Simulation summary

FeO (Immm)
functional: r2SCAN+U
remark: the magnetic order is undecided
maximum magnetic moment on an individual atom: 3.45 Bohr magnetons
saturation magnetic polarisation J$_s$: 0.00 T
measured: FeO (Fm-3m): ordered moment 4.03 μB (for Fe, for the composition Fe₀.₉₉O, at 8 K, by neutron diffraction, on a powder)

Cr$_2$CeSi$_2$C (P4/mmm)
functional: r2SCAN
maximum magnetic moment on an individual atom: 1.48 Bohr magnetons
saturation magnetic polarisation J$_s$: 0.50 T
spin polarization ratio at the Fermi energy (absolute value): 9 %
ferromagnetic stabilization energy relative to the lowest competing magnetic order: 6 meV per magnetic atom

Mn2GeO4 (Pbam)
functional: r2SCAN+U
maximum magnetic moment on an individual atom: 4.19 Bohr magnetons
saturation magnetic polarisation J$_s$: 0.00 T
ferromagnetic stabilization energy relative to the lowest competing magnetic order: -75 meV per magnetic atom

Y$_3$Si (Pnma)
functional: r2SCAN
remark: the magnetic order is undecided
maximum magnetic moment on an individual atom: 0.16 Bohr magnetons
saturation magnetic polarisation J$_s$: 0.11 T
spin polarization ratio at the Fermi energy (absolute value): 19 %
ferromagnetic stabilization energy relative to the lowest competing magnetic order: 1 meV per magnetic atom

CaCo2Ge2 (I4/mmm)
functional: r2SCAN
maximum magnetic moment on an individual atom: 1.28 Bohr magnetons
saturation magnetic polarisation J$_s$: 0.00 T
spin polarization ratio at the Fermi energy (absolute value): 0.00 %
ferromagnetic stabilization energy relative to the lowest competing magnetic order: -9 meV per magnetic atom

MoWO$_4$ (P$\bar{1}$)
functional: HSEsol
maximum magnetic moment on an individual atom: 0.96 Bohr magnetons
saturation magnetic polarisation J$_s$: 0.00 T

Ta3Mn7FeAl (P3m1)
functional: r2SCAN
maximum magnetic moment on an individual atom: 2.51 Bohr magnetons
saturation magnetic polarisation J$_s$: 0.00 T
spin polarization ratio at the Fermi energy (absolute value): 0.00 %
ferromagnetic stabilization energy relative to the lowest competing magnetic order: -92 meV per magnetic atom

Fe$_{21}$Mn$_2$B$_6$ (Fm$\bar{3}$m)
functional: r2SCAN
remark: the magnetic order is undecided
maximum magnetic moment on an individual atom: 3.81 Bohr magnetons
saturation magnetic polarisation J$_s$: 1.61 T
spin polarization ratio at the Fermi energy (absolute value): 29 %
ferromagnetic stabilization energy relative to the lowest competing magnetic order: -11 meV per magnetic atom

TiAlFeO$_5$ (C2/m)
functional: r2SCAN+U
maximum magnetic moment on an individual atom: 3.81 Bohr magnetons
saturation magnetic polarisation J$_s$: 0.00 T
ferromagnetic stabilization energy relative to the lowest competing magnetic order: -58 meV per magnetic atom

CrFeZnO$_4$ (Imma)
functional: HSE06
maximum magnetic moment on an individual atom: 4.04 Bohr magnetons
saturation magnetic polarisation J$_s$: 0.32 T
ferromagnetic stabilization energy relative to the lowest competing magnetic order: -34 meV per magnetic atom

L10 IrMn (P4/mmm)
functional: r2SCAN
maximum magnetic moment on an individual atom: 3.42 Bohr magnetons
saturation magnetic polarisation J$_s$: 0.00 T
spin polarization ratio at the Fermi energy (absolute value): 0.00 %
ferromagnetic stabilization energy relative to the lowest competing magnetic order: -185 meV per magnetic atom

GaVCo$_2$ (Fm$\bar{3}$m)
functional: r2SCAN
maximum magnetic moment on an individual atom: 1.12 Bohr magnetons
saturation magnetic polarisation J$_s$: 0.50 T
spin polarization ratio at the Fermi energy (absolute value): 100 %
ferromagnetic stabilization energy relative to the lowest competing magnetic order: 94 meV per magnetic atom
measured: saturation moment per atom 0.48 μB

TiCr$_2$S$_4$ (C2/m)
functional: r2SCAN
remark: the magnetic order is undecided
maximum magnetic moment on an individual atom: 2.97 Bohr magnetons
saturation magnetic polarisation J$_s$: 0.75 T
spin polarization ratio at the Fermi energy (absolute value): 16 %
ferromagnetic stabilization energy relative to the lowest competing magnetic order: 1 meV per magnetic atom

Fe9Ti7O24 (P1)
functional: r2SCAN+U
remark: the magnetic order is undecided
maximum magnetic moment on an individual atom: 3.93 Bohr magnetons
saturation magnetic polarisation J$_s$: 0.77 T
ferromagnetic stabilization energy relative to the lowest competing magnetic order: -32 meV per magnetic atom

V$_4$TaHf (F$\bar{4}$3m)
functional: r2SCAN
remark: the magnetic order is undecided
maximum magnetic moment on an individual atom: 0.30 Bohr magnetons
saturation magnetic polarisation J$_s$: 0.24 T
spin polarization ratio at the Fermi energy (absolute value): 56 %
ferromagnetic stabilization energy relative to the lowest competing magnetic order: 1 meV per magnetic atom

FeMn$_3$Ge$_2$ (Amm2)
functional: r2SCAN
maximum magnetic moment on an individual atom: 3.61 Bohr magnetons
saturation magnetic polarisation J$_s$: 0.00 T
spin polarization ratio at the Fermi energy (absolute value): 0.00 %
ferromagnetic stabilization energy relative to the lowest competing magnetic order: -30 meV per magnetic atom

Rb2CrF6 (I4/mmm)
functional: r2SCAN
remark: the magnetic order is undecided
maximum magnetic moment on an individual atom: 1.60 Bohr magnetons
saturation magnetic polarisation J$_s$: 0.15 T
ferromagnetic stabilization energy relative to the lowest competing magnetic order: 0.0 meV per magnetic atom

Co$_3$FeZr$_2$ (R$\bar{3}$m)
functional: r2SCAN
maximum magnetic moment on an individual atom: 2.63 Bohr magnetons
saturation magnetic polarisation J$_s$: 0.71 T
spin polarization ratio at the Fermi energy (absolute value): 7 %
ferromagnetic stabilization energy relative to the lowest competing magnetic order: 21 meV per magnetic atom

VTi$_2$O$_4$ (C2/m)
functional: r2SCANh
maximum magnetic moment on an individual atom: 2.09 Bohr magnetons
saturation magnetic polarisation J$_s$: 0.00 T
ferromagnetic stabilization energy relative to the lowest competing magnetic order: -28 meV per magnetic atom

CdGd$_2$Se$_4$ (Fd$\bar{3}$m)
functional: r2SCAN
maximum magnetic moment on an individual atom: 6.98 Bohr magnetons
saturation magnetic polarisation J$_s$: 0.00 T
ferromagnetic stabilization energy relative to the lowest competing magnetic order: -2 meV per magnetic atom

Al$_4$CuMn$_3$ (Pmmm)
functional: r2SCAN
maximum magnetic moment on an individual atom: 3.04 Bohr magnetons
saturation magnetic polarisation J$_s$: 0.00 T
spin polarization ratio at the Fermi energy (absolute value): 0.00 %
ferromagnetic stabilization energy relative to the lowest competing magnetic order: -6 meV per magnetic atom

Ba8Mn8O23 (Cm)
functional: r2SCAN+U
maximum magnetic moment on an individual atom: 3.14 Bohr magnetons
saturation magnetic polarisation J$_s$: 0.00 T
ferromagnetic stabilization energy relative to the lowest competing magnetic order: -77 meV per magnetic atom

SrLaO2(O2) (Cm)
functional: r2SCAN
remark: the magnetic order is undecided
maximum magnetic moment on an individual atom: 0.31 Bohr magnetons
saturation magnetic polarisation J$_s$: 0.12 T
ferromagnetic stabilization energy relative to the lowest competing magnetic order: 0.0 meV per magnetic atom

Fe$_2$Ca$_3$O$_7$ (Cmc2$_1$)
functional: r2SCAN
remark: the magnetic order is undecided
maximum magnetic moment on an individual atom: 3.13 Bohr magnetons
saturation magnetic polarisation J$_s$: 0.00 T
spin polarization ratio at the Fermi energy (absolute value): 0.00 %
ferromagnetic stabilization energy relative to the lowest competing magnetic order: -1 meV per magnetic atom